Computed values

Crystal	Symmetry	System	measured	Theory	Remark	Result
C2 N2 S2 Zn1	C2/c	-	-	DFT (r2SCAN)	-	hole effective mass (harmonic mean over directions) 1.303 m_0
H7 Rb3 Si1	P4/mbm	-	-	DFT (LDA)	-	hole effective mass (harmonic mean over directions) 1.294 m_0
Ba1 Bi1 Na1 O6 Ti1	F-43m	biaxially strained by +1% in the (001) plane	-	hybrid DFT (HSE06)	doubtful	hole effective mass (harmonic mean over directions) 1.282 m_0
ordered Mg$_{0.6}$Cd$_{0.4}$S	R3m	-	-	EV93	-	hole effective mass (harmonic mean over directions) 0.929 m_0
C$_5$H$_6$N$_2$O$_5$	P-1	-	-	r2SCAN+D3(BJ)-ATM	-	hole effective mass (harmonic mean over directions) 2.249 m_0
Ag2HfSO6	Fm-3m	at 7.5 GPa	-	DFT-PBEsol	doubtful	hole effective mass (harmonic mean over directions) 3.024 m_0
Mo1 Se2	P-6m2	at 2 GPa	Mo1 Se2 (P63/mmc): hole mass 0.6 m_e (monolayer, 80 K, micro-ARPES)	r2SCAN+rVV10	-	hole effective mass (harmonic mean over directions) 0.944 m_0
Mg6 O8 Ti1	Fm-3m	-1% strain applied along the [001] axis	-	DFT (r2SCAN)	-	hole effective mass (harmonic mean over directions) 1.988 m_0; E$_{strained}$ − E$_{unstrained}$ 0.692 meV atom⁻¹; uniaxial stress σ (positive in tension) -2.252 GPa
La2 Na1 S1 Se3 Tl1	C2/m	C2/m-ordered, unlike-pair fraction 50%	-	DFT (r2SCAN)	-	hole effective mass (harmonic mean over directions) 0.362 m_0; energy relative to the Pm ordering 8.733 meV atom⁻¹
Be1 Cd5 Te6	P3m1	-	-	DFT (r2SCAN)	-	hole effective mass (harmonic mean over directions) 0.285 m_0
karrooite (MgTi$_2$O$_5$)	-	-	-	DFT-PBEsol	-	hole effective mass (harmonic mean over directions) 1.044 m_0
Au1 Cl1 Cs4 I2	P-1	-	-	PBEsol+D3	doubtful	hole effective mass (harmonic mean over directions) 2.683 m_0
open-framework Si (Si24)	Cmcm	+0.8% strain applied along the [001] axis	unstrained Si (phase not stated): hole mass 0.16 m_e (smallest effective mass)	DFT (r2SCAN)	-	hole effective mass (harmonic mean over directions) 0.296 m_0; E$_{strained}$ − E$_{unstrained}$ 0.597 meV atom⁻¹; uniaxial stress σ (positive in tension) 1.106 GPa
Ga1 O3 Sc1	P6$_3$/mmc	lattice parameters set to ScInO$_3$ values	-	DFT (r2SCAN)	-	hole effective mass (harmonic mean over directions) 0.627 m_0
As2 Cd1 Rb4	R-3m	-	-	LAK	-	hole effective mass (harmonic mean over directions) 2.190 m_0
Pt3 Rb2 S4	Fmmm	biaxially strained by -1% in the (001) plane	-	DFT-PBEsol	-	hole effective mass (harmonic mean over directions) 1.068 m_0; E$_{strained}$ − E$_{unstrained}$ 1.523 meV atom⁻¹; mean biaxial stress (tension positive) -0.941 GPa